cotunnite-type PbBr₂ [Pnma, #62] by vdW-DF2 => lattice constant a 8.369 Å, lattice constant b 4.905 Å, lattice constant c 10.125 Å [experiment: a = 8.068, b = 4.767, c = 9.466 Å (diffraction, on the paper's own axes)]